{"compound": "CuAgSe₄O₁₀", "space_group": "P1̄", "method": "rVV10", "highest spin magnetic moment among all atomic sites [μ_B]": 0.478}
{"compound": "Ba2LaRuO6", "space_group": "R-3", "system": "-2% uniaxial strain along [11-20]", "lab value": "unstrained Ba2LaRuO6 (P-1): ordered moment = 1.96 μB (powder, for Ru, neutron diffraction)", "method": "WC", "remark": "not the ground state", "highest spin magnetic moment among all atomic sites [μ_B]": 1.856}
{"compound": "VF₂Cl₂", "space_group": "P2/c", "method": "LDA+U", "highest spin magnetic moment among all atomic sites [μ_B]": 1.010}
{"compound": "Cu₂SnGeO₆", "space_group": "Pmm2", "method": "DFT-r2SCAN", "remark": "not the ground state", "highest spin magnetic moment among all atomic sites [μ_B]": 0.703}